platinum diantimonide (space group P-3m1) by r²SCAN+D3(BJ) → volume 23 Å³ per atom [experimental value: PtSb2 (Pa-3): volume = 22.28 Å³/atom (diffraction)]
Li2CoCl4 (space group Cmmm), +1.6% uniaxial strain along [100] by PBEsol → net magnetic moment 0.4 μB per atom [experimental value: unstrained Li2CoCl4 (Cmmm): saturation moment per atom = 0.34 μB (powder, in a saturating field, 2.5 K, SQUID magnetisation at 70 kOe)]
Na3V3O8 (space group P-3m1) by PBE+U → volume 13 Å³ per atom
ordered AlP0.25Sb0.75 (space group Pmm2), +1% biaxial strain in the (001) plane by PBE+D3 → energy relative to the unstrained cell 1.510 meV/atom, mean in-plane stress, positive in tension 0.881 GPa
ordered Hf0.25Ti0.75O2 (space group C222), -3% biaxial strain in the (001) plane by PBEsol → volume 12 Å³ per atom
VHfSSe3 (space group Pm) by PBE → net magnetic moment 0.2 μB per atom
ordered Na0.5Li0.5MgF3 (space group Amm2), +2% biaxial strain in the (100) plane by PBEsol → energy relative to the unstrained cell 2.464 meV/atom, mean in-plane stress, positive in tension 2.431 GPa
Ba7CaHf8O24 (space group Pm-3m) by PBE → formation energy -3.3 eV per atom